First-principles data

DFT (r2SCAN) run on Y2Ni3MnGe4 (space group P-4m2), -2.4% biaxial strain in the (001) plane, other dimensions held finished: net magnetization = 0.35 μB/atom
DFT (LDA) run on CoAg (space group R-3m), at 2 GPa finished: net magnetization = 0.82 μB/atom
DFT-PBEsol run on MnFe4Pt3 (space group #25), in the MnFe4Ni3 lattice (remark: doubtful) finished: net magnetization = 0.28 μB/atom
PBEsol+SOC run on Fe2PtCu8 (space group #12) finished: net magnetization = 0.50 μB/atom
DFT (r2SCAN) run on SrV2MoO8 (space group C2/m), -0.75% biaxial strain in the (010) plane finished: net magnetization = 0.17 μB/atom
DFT-PBEsol run on V2CrRh9 (space group P4/mmm) finished: net magnetization = 0.10 μB/atom
DFT (LDA) run on BaMn2As2O (space group #123), 120° spiral magnetic order finished: net magnetization = 0.00 μB/atom
DFT-PBEsol run on CaFeIrGe2 (space group #119), under biaxial strain of +1.5% in the (100) plane, other dimensions fixed finished: net magnetization = 0.17 μB/atom
DFT-PBEsol run on ZrTa2Fe3 (space group P4/mmm), spins alternating (110) planes finished: net magnetization = 0.00 μB/atom
DFT (r2SCAN) run on VW3O8 (space group #71), -3.6% strain along the [001] axis, no transverse cell relaxation finished: net magnetization = 0.06 μB/atom
DFT-PBEsol run on SrRhBr6 (space group #166) finished: net magnetization = 0.12 μB/atom
HSE06+D3(BJ) run on ReW3S7Te (space group #156) finished: net magnetization = 0.06 μB/atom
v2-sregTM run on Mn3Si (space group #225) finished: net magnetization = 0.75 μB/atom
HISS run on UMn2Ge2 (space group #139), (001)-plane biaxial strain: +3.6% finished: net magnetization = 2.27 μB/atom; vs expt.: unstrained UMn2Ge2 (I4/mmm): saturation moment per atom 1.23 μB (single crystal, pulsed-field magnetisation along the easy c axis)
hybrid DFT (HSE06) run on Rb2HgRuF6 (space group Fm-3m) finished: net magnetization = 0.20 μB/atom
PBEsol+SOC run on Mn2Rh3Bi (space group #164) finished: net magnetization = 1.54 μB/atom
vdW-DF-C09 run on Fe2PtPd3Ir2 (space group Pmmm) finished: net magnetization = 1.00 μB/atom
DFT (LDA) run on TaPdNi2 (space group #123), in the TaFeNi2 lattice finished: net magnetization = 0.00 μB/atom
hybrid DFT (HSE06) run on Hf2CrMoN2 (space group Amm2) (remark: doubtful) finished: net magnetization = 0.48 μB/atom
DFT (r2SCAN) run on WCo2Al (space group #225) finished: net magnetization = 0.73 μB/atom
DFT (r2SCAN) run on TiNbAu8Ag2 (space group P4/mmm) finished: net magnetization = 0.09 μB/atom
AM05 run on Sr2HfMoO6 (space group Fm-3m), on the lattice of Ba2HfMoO6 (remark: doubtful: the cells may be in different spin or electronic states, so their differences needn't come from the stated change) finished: net magnetization = 0.14 μB/atom
DFT (LDA) run on HfReSe3Te (space group #156) finished: net magnetization = 0.12 μB/atom
DFT (r2SCAN) run on Sc4TaTiCo6 (space group #139) (remark: doubtful) finished: net magnetization = 0.28 μB/atom
DFT (LDA) run on ZrFe2Pd9 (space group #123) finished: net magnetization = 0.69 μB/atom
DFT (r2SCAN) run on Ag2MnGaSe4 (space group #40) finished: net magnetization = 0.53 μB/atom
DFT-PBEsol run on CsCl-type CoSi (space group #221), under uniaxial strain of -0.5% in the [111] direction finished: net magnetization = 0.24 μB/atom
DFT-PBEsol run on LiNi2 (space group #74) finished: net magnetization = 0.26 μB/atom
hybrid DFT (HSE06) run on NiTa2Cl12 (space group P-1), -3.6% uniaxial strain along [100] finished: net magnetization = 0.13 μB/atom
r2SCAN+D3(BJ) run on AmNTe (space group #129) finished: net magnetization = 1.55 μB/atom
vdW-DF2 run on RhCo6Pt (space group #187) finished: net magnetization = 1.41 μB/atom
DFT (r2SCAN) run on L12 Ni3Fe (space group #221), (111)-plane biaxial strain: +3% finished: net magnetization = 1.33 μB/atom; vs expt.: unstrained Fe0.25Ni0.75 (Pm-3m): saturation moment per atom 1.22 μB (single crystal, 300 K, atomically ordered, volume magnetization)